Computed values

Within rVV10, Ti2VSe4Te2 (space group #12) is found to have a volume of 24.0 Å³/atom. Within GGA-PBEsol, GaTlAg2O4 (space group #164) is found to have a volume of 13.8 Å³/atom. AlBN2 (space group #6) was studied in LDA, where its volume equals 9.2 Å³/atom. Within GGA-PBEsol, Na5NCl2 (space group #166) is found to have a volume of 21.0 Å³/atom. SnN3Cl (space group #11) was studied in GGA-PBEsol, where its volume equals 16.3 Å³/atom. Within HSE, In4AsPBi2 (space group #82) is found to have a volume of 32.2 Å³/atom. YInSe2 (space group R-3m) was studied in r²SCAN, where its volume equals 28.6 Å³/atom. Within PBEsol+U+D3(BJ)-ATM, VNbO5 (space group P4/nmm) is found to have a volume of 13.0 Å³/atom. Mg2ZrS4 (space group C2/m) was studied in optPBE-vdW, where its volume equals 23.2 Å³/atom. Al2In2PSb3 (space group #115) was studied in LDA, where its volume equals 29.0 Å³/atom. Within r²SCAN, Mo2BSn (space group P63/mmc) is found to have a volume of 15.0 Å³/atom. AuPt6As (space group #225) was studied in SCAN+rVV10, where its volume equals 15.2 Å³/atom. AlScLa2O6 (space group #148) was studied in PET-OMat-S (machine-learned potential), where its volume equals 12.3 Å³/atom. Within GGA-PBEsol, Sr2Rh3Zn (space group R-3m) is found to have a volume of 18.6 Å³/atom. Measurements on WP (Pnma) find a volume of 14.39 Å³/atom (diffraction). WP (space group #187) was studied in PET-OMAD-S (machine-learned potential), where its volume equals 14.2 Å³/atom. Measurements on YRbS2 (R-3m) at ambient pressure find a volume of 26.95 Å³/atom (302 K, diffraction). YRbS2 (space group #166) (under 0.5 GPa pressure) was studied in GGA-PBEsol, where its volume equals 26.1 Å³/atom. Within r²SCAN, InPS3Se (space group #1) (under uniaxial strain of -1.5% in the [001] direction) is found to have a volume of 25.8 Å³/atom. Within OFR2, β-Ge3N4 (under 5 GPa pressure) is found to have a volume of 12.1 Å³/atom. In3AgLa2 (space group #156) (under 6 GPa pressure) was studied in HSE, where its volume equals 25.5 Å³/atom. Within r2SCAN+SOC, ordered Ba0.5Ca0.5N6 (space group #6) is found to have a volume of 14.6 Å³/atom. SnCa3Se4 (space group #221) was studied in r²SCAN, where its volume equals 26.7 Å³/atom. Be2Sn2BiSb3 (space group C2) was studied in r²SCAN, where its volume equals 28.8 Å³/atom. Within SevenNet-0 (machine-learned potential), ReAlSi (space group I4mm) is found to have a volume of 13.9 Å³/atom. Within GGA-PBEsol, SnMnNa2S4 (space group #82) is found to have a volume of 24.7 Å³/atom. ordered GeTe0.25Se1.75 (space group #156) was studied in r²SCAN, where its volume equals 25.0 Å³/atom. IrRhZnGa (space group F-43m) (+3% biaxial strain in the (110) plane) was studied in HSE, where its volume equals 14.0 Å³/atom. Within optPBE-vdW, ScMgPt2Al (space group I-4m2) is found to have a volume of 18.3 Å³/atom. Within LDA, Mg6SSe2Te3 (space group #6) (biaxially strained by -1.2% in the (100) plane) is found to have a volume of 28.2 Å³/atom. CoBi2O6 (space group P-31m) (+1.6% uniaxial strain along [0001]) was studied in r²SCAN, where its volume equals 12.7 Å³/atom. As measured, HgIn2Te4 (I-4) has a volume of 33.81 Å³/atom (diffraction). Within r²SCAN, HgIn2Te4 (space group P-42m) is found to have a volume of 36.3 Å³/atom. Within r²SCAN, HfZrO4 (space group C2/m) is found to have a volume of 14.2 Å³/atom. WTiO5 (space group #38) was studied in HSE, where its volume equals 12.8 Å³/atom.